DFT results

An Al-for-Zn substitution (Al$_{\mathrm{Zn}}$) in ZnMg$_4$Sr$_5$ (space group P4/mmm) (1 out of 4) was studied in r2SCAN, where its ΔE$_{sub}$ equals -0.01 eV.

Sb substituting for Ge in Zr4NiGe (space group I422) (1 in 4) was studied in r2SCAN+SOC (remark: doubtful: it includes the strain energy of another functional's geometry), where its ΔE$_{sub}$ equals 0.33 eV.

Within TM, a Sb-for-Si substitution (Sb$_{\mathrm{Si}}$) (next to 3 Fe, 1 Si and 5 Ti) in Ti$_2$FeSi$_2$ (space group C2/m) (1 out of 12) (remark: doubtful: the average over energy may be far from the value at the Fermi level itself, and can even change the other way) is found to have a density of states N(E) averaged over approximately E$_F$ ± 0.4 eV of 0.655 states/eV per atom.

The (11-20) surface of CoPt2Cu2 (space group R3m) (6.7 Å film) was studied in r2SCAN, where its theoretical band gap equals 0.00 eV.

AlAuSe$_2$ (space group I$\bar{4}$2d) was studied in r2SCAN, where its E$_f$ equals -0.57 eV/atom.

Within PBEsol, a C-for-N substitution (C$_{\mathrm{N}}$) (site 2 of 3) in Zr$_4$Hf$_3$N$_7$ (space group R3) (1 out of 14) is found to have a ΔE$_{sub}$ of 1.58 eV.

Within r2SCAN, Ta2WMo6 (space group C2/m) is found to have a minimum distance between any two atoms of 2.730 Å.

Li substituting for Mg in MgVI4 (space group R-3m) (1 in 4) was studied in LDA, where its theoretical width of the largest electronic gap close to E$_F$ equals 0.839 eV and its theoretical E$_{gap}$ (HOMO-LUMO) equals 0.000 eV.

The (11-20) surface of BaSrBiAt (space group R3m) (7.5 Å film) was studied in PBEsol, where its VBM depth below vacuum equals 3.33 eV.

Within HSE06+D3(BJ), a Na-for-Se substitution (Na$_{\mathrm{Se}}$) (site 2 of 2) in epsilon-InSe (1 out of 16) is found to have a theoretical E$_{gap}$ (HOMO-LUMO) of 0.000 eV.

Within optPBE-vdW, a Po(311) slab (space group Pm$\bar{3}$m) (film thickness 8.0 Å) (remark: doubtful: it includes the strain energy of another functional's geometry) is found to have a specific surface energy of 0.32 J/m^2.

A Mg-for-Bi substitution (Mg$_{\mathrm{Bi}}$) in Au$_6$GeBi$_2$ (space group P$\bar{3}$) (1 out of 6) was studied in PBEsol, where its ΔE$_{sub}$ equals -1.00 eV.

Within HSE06, a TaO(110) slab (space group Pm$\bar{3}$m) (film thickness 6.9 Å) is found to have a work function Φ of 3.25 eV.

AgSO$_3$ (space group C2/m) was studied in r2SCAN+D3(BJ), where its mean nearest-neighbour (NN) distance of sulfur for a coordination number of 3 equals 1.509 Å.

Within PBEsol, Fe$_3$MnCa$_2$C$_4$ (space group C2) is found to have a mean nearest-neighbour (NN) distance of iron for a coordination number of 4 of 1.916 Å and a mean nearest-neighbour (NN) distance of manganese for a coordination number of 4 of 1.898 Å.

Within LDA, the neutral Se vacancy (V$_{\mathrm{Se}}$) (site 2 of 2) in a sheet of Zr$_3$S$_2$Se$_4$ (27-atom supercell, referenced to the pure elements) (remark: doubtful: it includes the strain energy of another functional's geometry) is found to have an E$_f$ of 2.58 eV.

Within PBEsol, an AuZr$_2$B$_2$(110) slab (space group Cmmm) (film thickness 12.2 Å) is found to have a work function Φ of 3.46 eV.

Within HSE06, the (11-20) surface of IrRhZn4Si2 (space group P-6m2) (10.1 Å film) is found to have a theoretical band gap of 0.00 eV.

A neutral Cd-on-Zn antisite (next to 2 S and 2 Se) in Cd3Zn3S4Se2 (space group P-4m2) (24-atom cell, from the pure elements) was studied in PBEsol, where its E$_f$ equals 0.32 eV.

Within PBEsol, TaTi$_2$Si$_6$ (space group C222) is found to have a Debye temperature from elastic constants of 667.5 K.

Within TASK, the (11-20) surface of Ac2S2Te (space group P-3m1) (7.3 Å film) is found to have a VBM depth below vacuum of 3.95 eV.

NiPdSb (space group F$\bar{4}$3m) was studied in MACE-MPA-0 (machine-learned potential), where its C$_{11}$ equals 133.4 GPa, its C$_{12}$ equals 100.5 GPa and its C$_{44}$ equals -6.28 GPa.

Within r2SCAN+SOC, Sn$_6$Rh$_4$La (space group I$\bar{4}$2m) is found to have a density of states N(E) averaged over approximately E$_F$ ± 0.4 eV of 0.401 states/eV per atom.

Within HSE06, Sc$_2$S$_2$Te (space group Immm) is found to have an E$_f$ of -1.92 eV/atom.

Al$_5$Co$_2$Ta (space group P2/m) was studied in HISS, where its theoretical band gap equals 0.00 eV.

Within r2SCAN+D3(BJ)-ATM, a Mg-for-Ge substitution (Mg$_{\mathrm{Ge}}$) (4-fold site) in titanite-type CaGe$_2$O$_5$ (space group C2/c) (doped with 25% magnesium) is found to have a total spin magnetic moment of the cell of 2 μ_B and a largest local magnetic moment (spin contribution) of 0.573 μ_B.

A Ni-for-Fe substitution (Ni$_{\mathrm{Fe}}$) (16-fold site) in Fe$_5$Hf (space group F$\bar{4}$3m) (1 out of 20) was studied in PBEsol, where its density of states N(E) averaged over approximately E$_F$ ± 0.4 eV equals 0.996 states/eV per atom, its electron spin polarization in an energy window around E$_F$ equals -22.76 %, its total spin magnetic moment of the cell equals 36.52 μ_B and its largest local magnetic moment (spin contribution) equals 2.822 μ_B.

Within PBEsol, a B-Ta$_2$O$_5$(001) slab (film thickness 13.4 Å) is found to have an electron affinity χ of 5.75 eV. In experiments on Ta2O5 (phase not stated), the electron affinity is 3.3 eV.

Within HSE06, Sn$_4$AgPd$_2$ (space group R$\bar{3}$m) (remark: doubtful: it includes the strain energy of another functional's geometry) is found to have an E$_f$ of -0.36 eV/atom.

Within BEEF-vdW, a P-for-C substitution (P$_{\mathrm{C}}$) (site 1 of 2) in GeSi$_{11}$C$_2$ (space group R3m) (1 out of 6) (remark: doubtful: it includes the strain energy of another functional's geometry) is found to have a ΔE$_{sub}$ of -1.89 eV.

The (100) surface of ErCo2Si2 (space group I4/mmm) (3.8 Å film) was studied in PBEsol, where its net magnetization equals 0.52 μB per atom.

Within HSE06+D3(BJ), a sheet of Ta2Se (space group P4/nmm) (2 layers) is found to have a theoretical band gap of 0.00 eV. In experiments on bulk Ta2Se (P4/nmm), the band gap is 0 eV (a metal, no gap).